antifluorite Li2Se [Fm-3m], -1% strain applied along the [111] axis / GW (G0W0 from PBE) / calculated Eg (direct): 5.082 eV
thortveitite-type Y2Si2O7 / DFT-PBEsol / lattice parameter a: 6.854 Å / cell parameter along the b axis: 8.966 Å / c: 4.740 Å / D_calc: 4.030 g cm⁻³ / average nearest-neighbor distance: 1.746 Å / lattice angle β of the conventional cell: 101.8 °; vs measured: a = 6.875, b = 8.97, c = 4.721 Å (powder diffraction, on the paper's own axes), density = 4.05 g/cm³ (keiviite, monoclinic, thortveitite group)
GaAlN2 [P3m1] / revTPSS / electron effective mass: 0.22 m_0
orthorhombic TaVAl6 [Cmmm] / DFT-PBEsol / average volume per atom: 15.1 A^3/atom
Na2Te [Fm-3m], at 1.5 GPa / DFT-PBEsol / lattice parameter a: 7.085 Å / D_calc: 3.242 g cm⁻³ / average nearest-neighbor distance: 3.068 Å / shortest Na–neighbor distance in the first coordination shell: 3.068 Å / largest Na–ligand distance in the first coordination shell: 3.068 Å / ΔV/V0: -6.186 %; vs measured: Na2Te (fluorite, Fm-3m) at ambient pressure: a = 7.31 Å (X-ray diffraction), density = 2.93 g/cm³ (X-ray)
trigonal BAlP2 [P3m1] / PET-MAD-S 1.6+D3(BJ) (machine-learned potential) (remark: without LO-TO splitting) / ω_max(Γ): 706 cm^-1
hcp Sc [P63/mmc] / DFT-PBEsol / DOS near EF (about ±0.2 eV): 1.937 states/eV per atom / mean Fermi speed: 2.360 10⁵ m/s / Hill shear modulus: 34.40 GPa / VRH Young's modulus: 85.98 GPa / elastic stiffness constant C11: 106.8 GPa / elastic stiffness constant C12: 39.11 GPa; vs measured: shear modulus = 29.1 GPa (α, close-packed hexagonal, 300 K), Young's modulus = 74.4 GPa (α, 300 K), C11 = 99.3 GPa (295 K, measured values compiled by Hearmon), C12 = 39.7 GPa (hexagonal, single crystal, 298 K)
trigonal HfTa2C3 [P-3m1] / DFT-PBEsol / ρλ perpendicular to the c-axis: 10.44 10⁻¹⁶ Ω m² / ρ0λ along c: 10.82 10⁻¹⁶ Ω m² / Poisson's ratio (Hill): 0.208 / longitudinal sound velocity vl (polycrystalline): 6.602 km s⁻¹ / transverse wave speed cT in a polycrystalline solid: 4.009 km s⁻¹ / θD from elastic constants: 587.4 K